Computed values

AuAgCs$_{2}$Cl$_{2}$Br$_{4}$ in #139, (100) slab, 11.3 Å film by HSEsol -> theoretical band gap 1.89 eV
CaTl3 in Pm-3m, (311) surface, 8.6 Å film by HSE06 hybrid DFT -> theoretical band gap 0.00 eV [experimental value: bulk CaTl3 (Pm-3m): band gap 0 eV (a metal, no gap)]
Fe$_{6}$BGe$_{2}$ in #189 by PBEsol+DMFT -> theoretical band gap 0.00 eV
CuNi$_{2}$ in #141, (001) slab, 20.9 Å film by HISS -> theoretical band gap 0.00 eV
KTl2AgH4 in Imm2 by HSE06 hybrid DFT -> theoretical band gap 1.17 eV
ordered Cd$_{0.6}$Zn$_{0.4}$S in #5, (100) slab, 4.5 Å film by HSE06 hybrid DFT -> theoretical band gap 3.08 eV
ordered Sc$_{0.75}$Al$_{0.25}$N in #59, (010) slab, 11.1 Å film by HSE06 hybrid DFT -> theoretical band gap 1.53 eV
CrMo in #227 by DFT-LDA -> theoretical band gap 0.00 eV
Ir$_{5}$MoTi$_{4}$ in #123, (101) slab, 8.5 Å film by N12 -> theoretical band gap 0.00 eV
Ti4W4Co4NiPt3 in Immm by r2SCAN meta-GGA -> theoretical band gap 0.00 eV
Sr4Mg3Ag in P4/mmm by HSE06 hybrid DFT -> theoretical band gap 0.00 eV
In$_{5}$Ir$_{2}$ in #15, (001) slab, 3.8 Å film by DFT-LDA -> theoretical band gap 0.00 eV
Hf2IrSi2 in P4/mbm, (100) surface, 12.4 Å film by HSE06 hybrid DFT -> theoretical band gap 0.00 eV
SnMnSe$_{4}$ in #12, sheet, 1 layer by optB86b-vdW -> theoretical band gap 0.00 eV
Nb$_{3}$N$_{2}$ in #167 by GGA-PBEsol -> theoretical band gap 0.00 eV
BiWSc$_{2}$O$_{8}$ in #65, (010) slab, 3.4 Å film by HSE06 hybrid DFT -> theoretical band gap 0.00 eV
ZrMgSb in #139 by HSE12s+SOC -> theoretical band gap 0.00 eV
VTaSi in #129, (100) slab, 8.8 Å film by HSE06 hybrid DFT -> theoretical band gap 0.00 eV
ZrCu$_{2}$Na$_{2}$S$_{4}$ in #12, (001) slab, 6.5 Å film by vdW-DF-cx (remark: doubtful: the gap is so narrow that the bands may be crossed or inverted) -> theoretical band gap 0.13 eV
monoclinic Cu2SiS3 in Cc, (010) surface, 16.6 Å film by DFT-LDA -> theoretical band gap 0.70 eV [experimental value: bulk Cu2SiS3 (Cc): band gap 2.56 eV (powder)]
Zn$_{2}$HgS$_{2}$Te in #44, (100) slab, 6.0 Å film by HISS+SOC -> theoretical band gap 2.80 eV
Ni$_{2}$WTiSi$_{2}$ in #11 by HISS -> theoretical band gap 0.00 eV
Cu$_{2}$MgSiSe$_{3}$Te in #8, (010) slab, 4.1 Å film by r2SCAN+SOC -> theoretical band gap 1.96 eV
SnCa$_{3}$Se$_{4}$ in #123, (110) slab, 8.8 Å film by HSE03 -> theoretical band gap 1.21 eV